r2SCAN gives Cu5FCl4 (space group I4/mmm) a cell volume per atom of 17 Å³ per atom. PBEsol+DMFT predicts that MnFeCd (space group Pnma) (on the lattice of MnFeGa) has a maximum PM-phase persistent d-shell moment of 2.313 μB and a highest instantaneous on-site magnetic moment of the d electrons of 2.854 μB. vdW-DF3-opt1 predicts that lanthanum rhodium aluminum silicide (LaRhAl$_{4}$Si$_{2}$) (space group P4/mmm) has an electronic density of states near the Fermi level (within about 0.2 eV) of 0.303 states/eV per atom. PBEsol+D3(BJ) predicts that gold sulfide (AuS) (space group Fm$\bar{3}$m) has a calculated electronic band gap of 0.0 eV. LDA gives MnCu5Sb (space group P4/mmm) a formation energy from the elements of 0.2 eV atom⁻¹. r2SCAN gives t-ZrO$_{2}$ (+1.5% [100]/[001] shear strain) an elastic strain energy of 0.244 meV/atom and a tangential stress of 0.444 GPa. r2SCAN gives Li2AgIn (space group F-43m) a formation energy from the elements of -0.3 eV atom⁻¹. r²SCAN+D4 predicts that C$_{10}$H$_{4}$Br$_{2}$N$_{4}$S$_{4}$ (space group P2$_{1}$/c) has a cell volume per atom of 15 Å³ per atom. Experiment gives it a volume of 15.41 Å³/atom (296 K, diffraction).